Task: estimate the r²SCAN+U result for BaNdCuO2(BO3) in P4bm (remark: 4f levels left out).
Answer: calculated bandgap energy 1.28 eV

Q: What does HSE06 give for C4H8AsOPS2 in P-1?
A: The calculated bandgap energy is 4.17 eV.

Q: What does HSE06 give for NaInThBr6 in P-31c?
A: The calculated bandgap energy is 3.57 eV.

Q: What does r²SCAN+rVV10 give for LiSH·H2O in C2/m?
A: The calculated bandgap energy is 4.70 eV.

Q: What does r2SCAN give for Ca2LaRuC4 in C2/m?
A: The calculated bandgap energy is 0.00 eV.

Task: estimate the HSE06 result for Rb2NaScBr6 in I4/m.
Answer: calculated bandgap energy 4.66 eV

Q: What does HSE06 give for Hf7S12 in P-1?
A: The calculated bandgap energy is 0.00 eV.

Q: What does r2SCAN give for RbLiHfO3 in Cmcm?
A: The calculated bandgap energy is 4.65 eV.

Task: estimate the HSE06 result for KEuAsO4 in P21/m.
Answer: calculated bandgap energy 1.95 eV

Q: What does r2SCAN give for Ta4Nb3Au2 in C2/m?
A: The calculated bandgap energy is 0.00 eV.

Task: estimate the r²SCAN+U result for Mn2ThO6 in C2/m.
Answer: calculated bandgap energy 1.14 eV

Task: estimate the r²SCAN+rVV10 result for Mg(BC4N4)2·6H2O in P-1.
Answer: calculated bandgap energy 5.74 eV

Q: What does HSE06 give for Dy5Tc2O12 in C2/m (remark: 4f levels left out)?
A: The calculated bandgap energy is 1.20 eV.

Q: What does HSE06 give for ScNpO4 in Cmmm?
A: The calculated bandgap energy is 3.19 eV.

Task: estimate the HSE06 result for elpasolite K2NaCrF6.
Answer: calculated bandgap energy 5.89 eV

Q: What does HSE06 give for C20H18Br2O4 in P-1?
A: The calculated bandgap energy is 3.66 eV.

Task: estimate the HSE06 result for BaFeC in P4/nmm.
Answer: calculated bandgap energy 0.00 eV

Task: estimate the r²SCAN+U result for Na5PuO6 in C2/m.
Answer: calculated bandgap energy 2.27 eV

Task: estimate the HSE06 result for Na2MnF5 in P21/c.
Answer: calculated bandgap energy 4.07 eV

Q: What does HSE06 give for ordered Mg0.5Zn0.5Se in P3m1?
A: The calculated bandgap energy is 2.33 eV.

Q: What does HSE06 give for Sr2CuAgSb2 in P-6m2?
A: The calculated bandgap energy is 0.41 eV.

Task: estimate the HSE06 result for indium monotelluride (InTe) in C2/m.
Answer: calculated bandgap energy 1.38 eV
In experiments on InTe (tetragonal TlSe-type, I4/mcm), the band gap is 0.4 eV (77 K, scanning tunnelling spectroscopy).

Task: estimate the r2SCAN result for CoIr5 in P-62m.
Answer: calculated bandgap energy 0.00 eV

Q: What does HSE06 give for Y2Ir2Sn in Immm?
A: The calculated bandgap energy is 0.00 eV.